formula, space group, theory, incompressibility [GPa], measured
HfTaB2, Amm2, DFT-r2SCAN, 245, -
CdAs4, P41212, r²SCAN+rVV10, 54, -
C3 O1 Sc3 Zr1, Pm3̄m, DFT-r2SCAN, 190, -
B2 In1 Mg2, R3̄m, r²SCAN+rVV10, 92, -
Be4 Cu1 Mg1, F4̄3m, DFT-PBEsol, 111, -
O20 Sb4 Si4 Sr1 Tl2, P3̄1m, r²SCAN+rVV10, 53, -
Bi1 Rh6 Sn5, P2₁/m, DFT-r2SCAN, 128, -
Mg3 N2 O2 V1, R3̄m, DFT-r2SCAN, 197, -
Ba1 Cu14 O8, F222, r²SCAN+U, 90, -
O4 Ru1 V1, Cmmm, DFT-r2SCAN, 254, -
Ca2 La1 Nd1 O4, Imma, DFT-r2SCAN, 126, -
Rh8 Si3 Zn1, Pm, DFT-r2SCAN, 237, -
C3 Ti2 W1, P3̄m1, DFT-r2SCAN, 303, -
OsIrGeAs3, Pm, r²SCAN+rVV10, 178, -
Ni1 O8 Pd3, C2/m, DFT-r2SCAN, 215, -
Cl6 Ge1 Rb2, Fm3̄m, r²SCAN+rVV10, 19, -
C5 Ti4 Zr1, C2/m, DFT-r2SCAN, 251, -
Au2 Ba1 S4 Si1, I222, DFT-r2SCAN, 34, -
Ta4Co4AlGe3, P-43m, DFT-r2SCAN, 197, -
RbK2AgAl4O8, P212121, r²SCAN+rVV10, 88, -
Sr4As2O, I4/mmm, r²SCAN+rVV10, 53, -
As7 Na1 Sn6, R3̄, DFT-r2SCAN, 63, -
Pb1 Si1, F4̄3m, DFT-r2SCAN, 48, -
Nd2BeBO2, Immm, DFT-r2SCAN, 114, -
TaOBr3, P42/mnm, DFT-r2SCAN, 19, -
Ge2 Na5 Se5, P1̄, r²SCAN+rVV10, 28, -
AlVO₄ (aluminium vanadate), Cmm2, r²SCAN+U, 208, -
As1 O6 Ta1 Te1, P2₁, r²SCAN+rVV10, 44, -
Au4 Hf3 Sn4, I4̄2m, DFT-r2SCAN, 107, -
Al1 Ba1 La1 O6 Si1, F4̄3m, DFT-r2SCAN, 209, -
Sb₂Se₃ (antimony triselenide), P2₁/m, r²SCAN+rVV10, 27, "Sb2Se3 (Pnma): bulk modulus = 30 GPa (powder, pressure-volume equation of state)"
B1 Nb1 O6 Te1, P3, r²SCAN+rVV10, 51, -